compound  symmetry  case  experiment  theory  remark  result
Hf2N7Nb4Ti  Imm2, no. 44  -  -  GGA-PBEsol  -  longest distance from Hf to its first shell of neighbours 2.196 Å
AlN  -  -0.75% biaxial strain in the (0001) plane  AlN (F-43m): highest zone-centre phonon 646 cm⁻¹ (film, infrared spectroscopic ellipsometry)  r²SCAN+D3(BJ)  without LO-TO splitting  highest zone-center phonon 753 cm-1